Crystal & Space group & Case & Functional & Remark & Result & measured \\
\hline
F6InSc & R-3 & temperature: 100 & Boltzmann equation in r2SCAN & - & orientation-averaged phonon thermal conductivity at 100 K from r²SCAN Boltzmann transport calculations 11.23 W/(m·K); r2SCAN BTE phonon thermal conductivity κ$_{ph}$ in the direction of poorest heat conduction at 100 K 9.43 W/(m·K); lattice thermal conductivity anisotropy ratio κ$_{max}$/κ$_{min}$ at 100 K (BTE, r2SCAN) 1.57; mean relative phonon linewidth at 100 K (BTE, r2SCAN) 1.01 %; fractional contribution of intermode tunnelling to κ$_{ph}$ at T = 100 K from the phonon Boltzmann equation in r2SCAN 1.04 % & - \\
La$_4$MgMo$_2$O$_{12}$ & P$\bar{1}$, triclinic & - & Boltzmann equation in the hybrid HSE06 & without scattering by spins & ratio of κ$_L$ along the most conductive direction to that along the least conductive at 300 K (Boltzmann transport, HSE06) 1.30; smallest eigenvalue of κ$_{lat}$ (HSE06, phonon BTE, T = 300 K) 1.82 W/(m·K); average lattice thermal conductivity at 300 K (HSE06) 2.17 W/(m·K) & - \\
Gd6NiTe2 & P-62m & temperature: 300 & Boltzmann equation in PET-OMat, on a structure that the potential relaxed and DFT didn't & without scattering by electrons or spins; metallic, and in good metals electrons carry most of the heat; the lattice part leaves out scattering by electrons, so may be too high & Tr(κ$_L$)/3 at 300 K (BTE, ML interatomic potential) 1.82 W/(m·K); maximum directional lattice thermal conductivity κ$_{lat}$ at T = 300 K (BTE with MLIP force constants) 2.30 W/(m·K); smallest principal value of the MLIP-based BTE lattice thermal conductivity tensor at 300 K 1.57 W/(m·K); MLIP-based Boltzmann-transport lattice thermal conductivity anisotropy (highest/lowest direction) at 300 K 1.46; isotropic average of κ$_l$ at 300 K in the absence of isotopic disorder (MLFF-based Boltzmann transport calculation) 1.84 W/(m·K); lattice thermal conductivity along the a axis at 300 K from the Boltzmann transport equation with a machine learning interatomic potential 1.57 W/(m·K) & - \\
L12 Pt$_3$Ag & - & - & DFT (r2SCAN) & - & formation energy 0.00 eV/atom & - \\
Ho$_2$MgTiO$_6$ & P2$_1$/c, monoclinic & - & DFT (r2SCAN) & - & formation energy -3.63 eV/atom & - \\
Li$_3$MgZn & Cmcm, orthorhombic & - & DFT (r2SCAN) & - & magnetic moment per atom 0.00 Bohr magnetons per atom & - \\
CaPb2O2Cl2 & C2/m & - & optB86b-vdW & - & magnetic moment per atom 0.00 Bohr magnetons per atom & - \\
Sc$_2$PdCu$_2$ & I4/mmm, tetragonal & - & r2SCAN, harmonic & - & lowest zone-centre optical mode frequency calculated with r2SCAN (negative if imaginary) 113 cm-1; largest vibrational wavenumber at the Brillouin-zone centre (r2SCAN, LO shift omitted) 270 cm-1; minimum r2SCAN phonon frequency at cell-doubling zone-boundary points (negative if imaginary) 25 cm-1; max. imag. phonon freq. (r2SCAN, listed as negative, 0 if none) 0 cm-1; maximum phonon energy ħω_max (r²SCAN) 279 cm-1; avg. phonon freq. (DFT, r2SCAN) 151 cm-1 & - \\
GeSi$_2$S$_6$ & C2/c, monoclinic & - & AMSET without the carriers' screening of phonons (r2SCAN's bands fitted to HSE06's, with spin-orbit coupling) & - & AMSET-calculated hole mobility μ$_h$ at 600 K 4 cm² V⁻¹ s⁻¹; p-type PF_max (AMSET, 600 K) 3.1 μW/(cm K²); AMSET-predicted Seebeck coefficient α at n$_h$ = 10¹⁹ cm⁻³ and T = 600 K 437 μV/K; ZT_max (p-type, T = 600 K, κ$_{ph}$ assumed) 0.17; AMSET hole mobility along the second-best axis at 600 K 5 cm² V⁻¹ s⁻¹; inverse hole lifetime due to polar phonons in the impurity-free crystal at 600 K 249.6 per ps & - \\
Ba$_2$ZnF$_6$ & Cmce, orthorhombic & - & DFT (r2SCAN) & - & D$_{calc}$ 5.56 g/cm^3; cohesive energy 4.87 eV/atom & - \\
CdBeSi2N4 & I-4 & (101) surface & DFT (r2SCAN) & may be polar & surface formation energy 2.20 J m⁻² & - \\
thiogallate-type Hg$_2$SnSe$_4$ & - & temperature: 300 & hybrid DFT (HSE06) & - & largest eigenvalue of the κ$_l$ tensor at 300 K (HSE06 + BTE) 1.35 W/(m·K); average isotopically pure lattice thermal conductivity at 300 K (BTE, HSE06) 1.30 W/(m·K); fraction of the scattering of heat-carrying phonons arising from four-phonon (4ph) processes in an HSE06 Boltzmann transport calculation at 300 K 16.8 %; phonon MFP at 50% of cumulative κ$_L$ at 300 K from the HSE06 Boltzmann transport equation 88.7 nm; lattice contribution to the a-axis thermal conductivity at 300 K (HSE06 + BTE) 1.35 W/(m·K); lattice thermal conductivity along the b axis at 300 K from the Boltzmann transport equation with HSE06 1.35 W/(m·K) & - \\
Na$_8$Ag$_3$ & R$\bar{3}$m, rhombohedral & - & r2SCAN+rVV10 & - & bulk modulus B 17 GPa & - \\
La$_2$Hf$_2$O$_7$ pyrochlore & - & - & r2SCAN0 & - & high-frequency dielectric constant 3.89; min. optical phonon freq. (Γ point) 54 cm-1; highest zone-centre vibrational frequency including the LO shift 777 cm-1 & - \\
GdFeO3-type YTiO$_3$ & - & - & DFT (r2SCAN) & - & G 84 GPa; E-modulus 219 GPa & - \\
BiSc$_4$Te$_3$ & P6$_3$/mmc, hexagonal & - & DFT (r2SCAN) & - & second-largest principal plasma energy ħω_p as a fraction of the largest 1; solar absorptivity of a planar surface 60 %; luminous transmittance in daylight (10 nm film) 56 %; plasmonic quality factor −ε$_1$/ε$_2$ at 633 nm 0.00; reflectance (633 nm) 30 %; 633 nm reflectivity contrast between light polarizations 2 points & - \\
HfTiO4 & P21212 & (101) surface & DFT (r2SCAN) & - & surface formation energy 1.24 J m⁻² & - \\
Lu$_3$Pt$_2$Ga$_9$ & Imm2, orthorhombic & - & DFT (r2SCAN) & - & electrical resistivity of a square nanowire 8 nm wide at 300 K (r2SCAN) 41.1 μΩ cm & - \\
BaF4OTi & Pbcm & - & hybrid DFT (HSE06) & - & computed bandgap 5.25 eV & - \\
Mn$_5$Ge & Cmmm, orthorhombic & - & DFT (r2SCAN) & - & D$_{calc}$ 6.90 g/cm^3; E$_{hull}$ (compound itself excluded from the hull) 23 meV per atom; cohesive energy 3.42 eV/atom; total DOS at the Fermi energy 0.66 per eV per atom & - \\
SnS & Cmcm & - & r2SCAN+rVV10 & - & G 12 GPa; E-modulus 30 GPa & SnS (Pnma): shear modulus = 23.1 GPa (at room temperature, from the speeds of sound, on a sintered polycrystal), Young's modulus = 39.6 GPa (ultrasonic pulse echo) \\
NbMo$_3$(210) & Fm$\bar{3}$m, cubic & - & r2SCAN+rVV10 & - & surface formation energy 3.60 J m⁻² & - \\
TiTaN & P3m1 & - & Ziman's formula (on r2SCAN's electron-phonon coupling, with PBEsol's spin-orbit correction) & - & (1/ρ)(dρ/dT) of the phonon-limited resistivity at 300 K in r2SCAN with any SOC correction 0.437 % per K & - \\
Sc$_3$Ni$_3$Zn(113) & Cmcm, orthorhombic & spin-unpolarized & DFT (r2SCAN) & - & vacuum work function 3.96 eV & - \\
Fe8Al2Si & R-3m & - & DFT (r2SCAN) & - & magnetic moment per atom 1.70 Bohr magnetons per atom & - \\
Mg$_4$Nb$_6$O$_{19}$ & I23, cubic & - & G0W0@r2SCAN & - & computed minimum direct G0W0 band gap without excitonic effects 3.99 eV & - \\
CuZn$_2$AlSe$_4$ & I$\bar{4}$2m, tetragonal & - & hybrid DFT (HSE06) & - & lattice contribution to the a-axis thermal conductivity at 300 K (HSE06 + BTE) 7.45 W/(m·K); lattice thermal conductivity along the b axis at 300 K from the Boltzmann transport equation with HSE06 7.45 W/(m·K); HSE06 lattice thermal conductivity κ$_{lat}$ in the c direction at 300 K from the phonon Boltzmann equation 8.14 W/(m·K); phonon MFP at 50% of cumulative κ$_L$ at 300 K from the HSE06 Boltzmann transport equation 141.1 nm; average isotopically pure lattice thermal conductivity at 300 K (BTE, HSE06) 7.80 W/(m·K); fraction of the scattering of heat-carrying phonons arising from four-phonon (4ph) processes in an HSE06 Boltzmann transport calculation at 300 K 14.2 % & - \\
Li$_2$NiMn$_3$O$_8$ & R$\bar{3}$m, rhombohedral & - & r2SCAN+U & - & magnetic moment per atom 0.50 Bohr magnetons per atom & LiNi0.5Mn1.5O4 (cation-ordered cubic spinel, P4332): saturation moment per atom = 0.4571 μB (powder, 2 K, VSM magnetization isotherm) \\
In$_7$Te(110) & Fm$\bar{3}$m, cubic & - & r2SCAN+rVV10 & - & vacuum work function 4.35 eV & - \\
Zr$_6$CO$_2$ & P$\bar{3}$1m, trigonal & - & linear response in r2SCAN & - & λ$_e$-ph 0.95 & - \\
L12 Ni$_3$Si & - & - & r2SCAN+rVV10 & - & bulk modulus B 248 GPa & - \\
Sc$_3$CuSi$_2$(013) & Pnma, orthorhombic & - & r2SCAN+rVV10 & - & surface formation energy 1.54 J m⁻² & - \\